Simulation summary

At the PBEsol level, a NiCu₂(010) slab [Immm, no. 71] (3.6 Å thick layer) (remark: doubtful) shows an average DOS within approximately ±0.2 eV of the Fermi level of 0.883 states/eV per atom. According to PBEsol, a neutral vacant oxygen site (Va_{O}) (next to 3 Si) in SnSi₃O₈ [Cmmm, no. 65] (24-atom host supercell) has a mean outward displacement of first-shell atoms from the defect site of -0.005 Å and a greatest distance moved by any host atom of 0.124 Å. According to PBE+D3(BJ), As substituting for Se (site 3 of 3) in Ga4Se3S [Pm] (1 in 12) has a theoretical maximum bandgap in the neighbourhood of the Fermi energy of 0.603 eV and a theoretical energy of the lowest unoccupied state relative to the highest occupied state of 0.000 eV. According to r2SCAN+D4, a two-dimensional (2D) nanosheet of 3R-GaSe (3-layer-thick film) has an E_vac − E_VBM of 5.56 eV. As measured, GaSe (phase not stated) has an ionisation energy of 5.4 eV. According to PBE, KNaLi₂Te₂ [Pmma, no. 51] has a theoretical maximum bandgap in the neighbourhood of the Fermi energy of 2.016 eV and a theoretical energy of the lowest unoccupied state relative to the highest occupied state of 2.016 eV. According to PBE, CuSn₄ [Ccce, no. 68] has an a-axis lattice constant of 6.409 Å, a b-axis lattice constant of 12.05 Å, a length of lattice vector c of 6.396 Å, a ρ of 7.239 g cm⁻³, an avg. NN distance rNN of 2.806 Å and a min. internuclear distance of 2.806 Å. At the PBE+D3(BJ) level, a two-dimensional (2D) nanosheet of Sb₆SSe₂Te₆ [Cm, no. 8] (1L) shows a conduction-band effective mass of 0.11 m0. According to PBEsol, a two-dimensional (2D) nanosheet of VCrBr₃Cl₃ (remark: doubtful) has an E_vac − E_VBM of 5.62 eV. At the PBE+D3(BJ) level, Hf₃ZrSe₈ [P-3m1, no. 164] shows an E_form of -1.34 eV per atom. According to PBEsol, InAlPSb [P3m1, no. 156] (remark: without LO-TO splitting) has a highest optical phonon frequency at Γ of 405 1/cm. At the HSE06 level, rhombohedral InSe shows a theoretical maximum bandgap in the neighbourhood of the Fermi energy of 0.922 eV and a theoretical energy of the lowest unoccupied state relative to the highest occupied state of 0.922 eV. As measured, it has a band gap of 1.32 eV (rhombohedral, indirect). According to GW (G0W0@PBEsol), rutile ZnF₂ has a theoretical band-gap energy of 7.06 eV. In experiments on ZnF2 (P42/mnm), the band gap is 7.0 eV. At the PBE level, a rock-salt TiN(001) slab (18.9 Å thick layer) (remark: doubtful: it includes the strain energy of another functional's geometry) shows a surface energy per unit area of 1.15 J m⁻². According to PBEsol, a CaCd₂P₂(11-20) slab [P-3m1, no. 164] (4.3 Å thick layer) has a theoretical Eg^dir of 1.166 eV. In experiments on bulk CaCd2P2 (P-3m1), the band gap is 1.58 eV (powder, photoluminescence). According to r2SCAN, a CuPt-ordered GaAlAs₂(11-20) slab [R3m, no. 160] (6.1 Å thick layer) has an EA of 4.86 eV. According to LDA, Al substituting for Pb in PbNbO3 [Pm-3m] (1 in 8) (remark: doubtful: it includes the strain energy of another functional's geometry) has a substitutional energy of 0.25 eV. At the PBE level, MoSiC₂ [P6₃mc, no. 186] shows a bulk modulus B of 211 GPa. According to r2SCAN, Sn₂Pb₃Si₃ [P3m1, no. 156] has a cell volume per atom of 31.1 Å³/atom. According to r2SCAN, a neutral vacant aluminum site (Va_{Al}) in Re₂AlB₂ [Cmmm, no. 65] (25-atom host supercell) has a mean outward displacement of first-shell atoms from the defect site of -0.011 Å and a greatest distance moved by any host atom of 0.100 Å. At the PBE level, the (11-20) surface of GeSiCSn [R3m] (3.8 Å film) shows a surface energy per unit area of 0.79 J m⁻². According to PBEsol, a neutral vacant palladium site (Va_{Pd}) (next to 4 S) in PdSeS [P2₁/c, no. 14] (24-atom host supercell) has an average DOS within approximately ±0.4 eV of the Fermi level of 0.276 states/eV per atom. According to PBE, In₂AlGaO₆ [R3, no. 146] has a cell volume per atom of 11.0 Å³/atom. At the PBE+D3(BJ) level, a NaZnP(100) slab [P4/nmm, no. 129] (12.0 Å thick layer) (remark: doubtful: it includes the strain energy of another functional's geometry) shows a surface energy per unit area of 0.81 J m⁻². According to PBE, a RuNbO₄(100) slab [Cmmm, no. 65] (6.5 Å thick layer) has an average DOS within approximately ±0.2 eV of the Fermi level of 0.827 states/eV per atom.